Calculated properties

We ran r2SCAN on MgHg4SSeTe3 [Cm] and found that its average volume per atom is 31.4 Å³ per atom. We ran PBEsol on YScN<sub>2</sub> [Pmm2, No. 25] and found that its average volume per atom is 12.8 Å³ per atom. When Rb<sub>2</sub>CsAt<sub>3</sub> [P-3m1, No. 164] is calculated with N12, the average volume per atom is 58.0 Å³ per atom. When AlGa<sub>3</sub>N<sub>4</sub> [Amm2, No. 38] (-1.5% [001] uniaxial strain) is calculated with PET-OMat-S (machine-learned potential), the average volume per atom is 11.4 Å³ per atom. We ran LDA on fluorite TiO<sub>2</sub> and found that its average volume per atom is 8.8 Å³ per atom. In the lab, TiO2 (P42/mnm) shows a volume of 10.39 Å³/atom (diffraction). We ran PBEsol on GaSc<sub>2</sub>YN [P4/mmm, No. 123] and found that its average volume per atom is 17.8 Å³ per atom. We ran r²SCAN+rVV10 on Zr<sub>2</sub>HfN<sub>2</sub> [Immm, No. 71] and found that its average volume per atom is 14.3 Å³ per atom. We ran r²SCAN+rVV10 on Ge<sub>3</sub>La<sub>2</sub>S<sub>6</sub> [R3m, No. 160] and found that its average volume per atom is 24.6 Å³ per atom. We ran PET-OMat-S (machine-learned potential) on TlMgGaCl6 [P312] and found that its average volume per atom is 28.8 Å³ per atom. When RbNaZn$_2$Sb$_2$ [P-3m1] is calculated with GAM, the average volume per atom is 32.6 Å³ per atom. When GaIn [Fd-3m, No. 227] is calculated with r2SCAN, the average volume per atom is 22.6 Å³ per atom. When ZrCaO<sub>3</sub> [R3c, No. 161] is calculated with SG4, the average volume per atom is 13.1 Å³ per atom. As measured, ZrCaO3 (Pm-3m) has a volume of 12.99 Å³/atom (diffraction).